First-principles data

According to r²SCAN, SrRu2O6 (P-31m, no. 162) has an a-axis length of 5.266 angstrom, a cell parameter along the c axis of 5.116 angstrom, a ρ of 5.212 g cm⁻³, a mean distance to the closest neighbouring atom of 1.999 angstrom, a minimum first-shell distance around Ru of 1.932 angstrom and a longest center-to-vertex distance in the Ru coordination polyhedron of 1.932 angstrom. In experiments on it, a = 5.206, c = 5.235 Å (295 K, powder diffraction).
At the HSE06 level, LaPtSbO6 (P312) shows an a-axis length of 5.260 angstrom, a cell parameter along the c axis of 5.201 angstrom, a ρ of 7.352 g cm⁻³, a mean distance to the closest neighbouring atom of 2.044 angstrom, a minimum first-shell distance around Pt of 2.007 angstrom and a longest center-to-vertex distance in the Pt coordination polyhedron of 2.007 angstrom.
At the HSE06+D3 level, C8H12N4 (P-1, no. 2) shows an a-axis length of 5.310 angstrom, a b lattice parameter of 6.091 angstrom, a cell parameter along the c axis of 7.530 angstrom, a ρ of 1.200 g cm⁻³ and a mean distance to the closest neighbouring atom of 1.143 angstrom. Measurements on C8H12N4 (P-1) find a = 5.422, b = 6.157, c = 7.628 Å (183 K, X-ray diffraction, on the paper's own axes).
At the r²SCAN+D3(BJ) level, ordered Hf0.5Zr0.5Se1.75Te0.25 (Cm, no. 8) shows an a-axis length of 26.05 angstrom, a b lattice parameter of 3.791 angstrom, a cell parameter along the c axis of 6.571 angstrom, a ρ of 6.452 g cm⁻³, a mean distance to the closest neighbouring atom of 2.687 angstrom and a β (conventional cell) of 104.6 deg.
According to r²SCAN, Si2CGe (Cmm2, no. 35) (+2% uniaxial strain along [001]) has an a-axis length of 6.965 angstrom, a b lattice parameter of 13.97 angstrom, a cell parameter along the c axis of 4.997 angstrom, a ρ of 3.847 g cm⁻³, a mean distance to the closest neighbouring atom of 2.068 angstrom and a minimum first-shell distance around C of 1.940 angstrom.
According to r²SCAN, V2Pt3Zn (P4/mmm, no. 123) (+1.6% biaxial strain in the (110) plane) has an a-axis length of 2.729 angstrom, a cell parameter along the c axis of 11.54 angstrom, a ρ of 14.55 g cm⁻³, a mean distance to the closest neighbouring atom of 2.679 angstrom, a minimum first-shell distance around Zn of 2.729 angstrom and a relative change in the (110) interplanar spacing of -1.696 %.
At the PBEsol level, Ti3Ag3Au (Cmmm, no. 65) (-0.8% biaxial strain in the (010) plane) shows an a-axis length of 4.649 angstrom, a b lattice parameter of 21.10 angstrom, a cell parameter along the c axis of 4.650 angstrom, a ρ of 9.672 g cm⁻³, a mean distance to the closest neighbouring atom of 2.739 angstrom and a minimum first-shell distance around Au of 2.724 angstrom.
According to HSE06+D3, C8H12S4 (P-1, no. 2) (at 1.5 GPa) has an a-axis length of 6.362 angstrom, a b lattice parameter of 6.375 angstrom, a cell parameter along the c axis of 6.841 angstrom, a ρ of 1.619 g cm⁻³, a mean distance to the closest neighbouring atom of 1.246 angstrom and a minimum first-shell distance around S of 1.356 angstrom.
At the r²SCAN level, Cs2NbBr2I4 (I4/mmm, no. 139) shows an a-axis length of 8.227 angstrom, a cell parameter along the c axis of 11.09 angstrom, a ρ of 4.540 g cm⁻³ and a mean distance to the closest neighbouring atom of 3.000 angstrom.
At the r²SCAN+D3(BJ) level, C16H20Te2 (P-1, no. 2) (remark: doubtful: two programs disagree under rVV10) shows an a-axis length of 5.766 angstrom and a mean distance d_avg of the 2 nearest atoms from the Te site of 2.139 angstrom.
According to HSE06, rhombohedral Ba2BiTaO6 (at 4 GPa) has an a-axis length of 6.032 angstrom, a cell parameter along the c axis of 14.52 angstrom, a ρ of 8.282 g cm⁻³, a mean distance to the closest neighbouring atom of 2.154 angstrom, a minimum first-shell distance around O of 1.982 angstrom and a longest center-to-vertex distance in the O coordination polyhedron of 1.982 angstrom.
According to r²SCAN, TaW3Cu2 (Cmmm) (-3% uniaxial strain along [010]) has an a-axis length of 3.314 angstrom, a b lattice parameter of 4.145 angstrom, a cell parameter along the c axis of 12.89 angstrom, a ρ of 16.12 g cm⁻³, a mean distance to the closest neighbouring atom of 2.642 angstrom and a minimum first-shell distance around Cu of 2.636 angstrom.
At the HSE06 level, ordered Mg0.5Hg0.5S (Cm, no. 8) (+1% biaxial strain in the (001) plane) shows an a-axis length of 13.73 angstrom, a b lattice parameter of 4.156 angstrom, a cell parameter along the c axis of 6.976 angstrom, a ρ of 4.914 g cm⁻³, a mean distance to the closest neighbouring atom of 2.484 angstrom and a minimum first-shell distance around Hg of 2.567 angstrom.
According to r²SCAN, LaLuO3 (P3m1) (-1.6% biaxial strain in the (11-20) plane) has an a-axis length of 3.739 angstrom, a cell parameter along the c axis of 5.853 angstrom, a ρ of 8.342 g cm⁻³, a mean distance to the closest neighbouring atom of 2.278 angstrom, a minimum first-shell distance around Lu of 2.149 angstrom and a longest center-to-vertex distance in the Lu coordination polyhedron of 2.211 angstrom.
At the r²SCAN+rVV10 level, Sn2TiTe2Se4 (C2/m, no. 12) (-3% biaxial strain in the (001) plane) shows an a-axis length of 6.634 angstrom, a b lattice parameter of 11.20 angstrom, a cell parameter along the c axis of 6.542 angstrom, a ρ of 5.854 g cm⁻³, a mean distance to the closest neighbouring atom of 2.647 angstrom and a minimum first-shell distance around Sn of 2.677 angstrom.
At the HSE06+D3 level, Hf2PtSe3Te3 (Cm) (-0.8% uniaxial strain along [100]) shows an a-axis length of 14.52 angstrom, a b lattice parameter of 3.850 angstrom, a cell parameter along the c axis of 8.920 angstrom, a ρ of 8.181 g cm⁻³, a mean distance to the closest neighbouring atom of 2.633 angstrom and a minimum first-shell distance around Pt of 2.521 angstrom.